First-principles data

With DFT-PBEsol, we obtain for Sn3Ta7O20 (space group C2/c) a G-modulus of 59 GPa and a modulus of elasticity of 153 GPa.
Calculations on CsPd5SnTe2 (space group P4/mmm) with r2SCAN+rVV10 yield a G-modulus of 21 GPa and a modulus of elasticity of 55 GPa.
With r2SCAN+rVV10, we obtain for Li7MgBi (space group P3m1) a G-modulus of 19 GPa and a modulus of elasticity of 44 GPa.
Calculations on CuIn31P31At (space group R3m) with r2SCAN+rVV10 yield a G-modulus of 32 GPa and a modulus of elasticity of 84 GPa.
With DFT-r2SCAN, we obtain for KNb13O33 (space group Pmmm) a G-modulus of 34 GPa and a modulus of elasticity of 88 GPa.
Calculations on Al3Mo8N16 (space group P6_3/mmc) with DFT-r2SCAN yield a G-modulus of 206 GPa and a modulus of elasticity of 506 GPa.
Calculations on Mo4N5 (space group P6_3mc) with DFT-r2SCAN yield a G-modulus of 198 GPa and a modulus of elasticity of 502 GPa.
Calculations on Ni3Ti-type TiPd3 with DFT-r2SCAN yield a G-modulus of 89 GPa and a modulus of elasticity of 232 GPa.
With DFT-r2SCAN, we obtain for monoclinic strontium carbide a G-modulus of 16 GPa and a modulus of elasticity of 43 GPa.
In the lab, BaGa4Se7 (Pc) shows a Young's modulus of 57.6 GPa (single crystal, 289.85 K, nanoindentation). Calculations on BaGa4Se7 (space group Pc) with r2SCAN+rVV10 yield a G-modulus of 17 GPa and a modulus of elasticity of 45 GPa.
With DFT-r2SCAN, we obtain for Sc5Ru3 (space group P4/mmm) a G-modulus of 48 GPa and a modulus of elasticity of 123 GPa.
With DFT-r2SCAN, we obtain for V4WMo3O22 (space group P1) a G-modulus of 31 GPa and a modulus of elasticity of 76 GPa.
Calculations on Nb2Se (space group C2/m) with DFT-r2SCAN yield a G-modulus of 50 GPa and a modulus of elasticity of 130 GPa.
With DFT-r2SCAN, we obtain for Ir2GaAl (space group Fm-3m) a G-modulus of 93 GPa and a modulus of elasticity of 249 GPa.
Calculations on Ta4Ni7Al4 (space group P-43m) with DFT-r2SCAN yield a G-modulus of 74 GPa and a modulus of elasticity of 198 GPa.
With DFT-r2SCAN, we obtain for Ba3AgCdS3F3 (space group P-4m2) a G-modulus of 27 GPa and a modulus of elasticity of 69 GPa.
With DFT-r2SCAN, we obtain for HfBe4C3 (space group R-3m) a G-modulus of 220 GPa and a modulus of elasticity of 493 GPa.
Calculations on Zn3AsTe2 (space group Imm2) with r2SCAN+rVV10 yield a G-modulus of 16 GPa and a modulus of elasticity of 43 GPa.
Calculations on breithauptite (nickel antimonide) with DFT-r2SCAN yield a G-modulus of 59 GPa and a modulus of elasticity of 153 GPa.
With DFT-r2SCAN, we obtain for YBiO3 (space group R-3) a G-modulus of 29 GPa and a modulus of elasticity of 69 GPa.
With DFT-r2SCAN, we obtain for Sc4GeTe3 (space group Cmmm) a G-modulus of 43 GPa and a modulus of elasticity of 106 GPa.
With DFT-r2SCAN, we obtain for HfTi2TaNbC4N (space group Cm) a G-modulus of 208 GPa and a modulus of elasticity of 501 GPa.
With r2SCAN+U, we obtain for NbW2O8 (space group P2_12_12_1) a G-modulus of 58 GPa and a modulus of elasticity of 155 GPa.
Calculations on Rh2Se3 (space group Pbcn) with r2SCAN+rVV10 yield a G-modulus of 69 GPa and a modulus of elasticity of 177 GPa.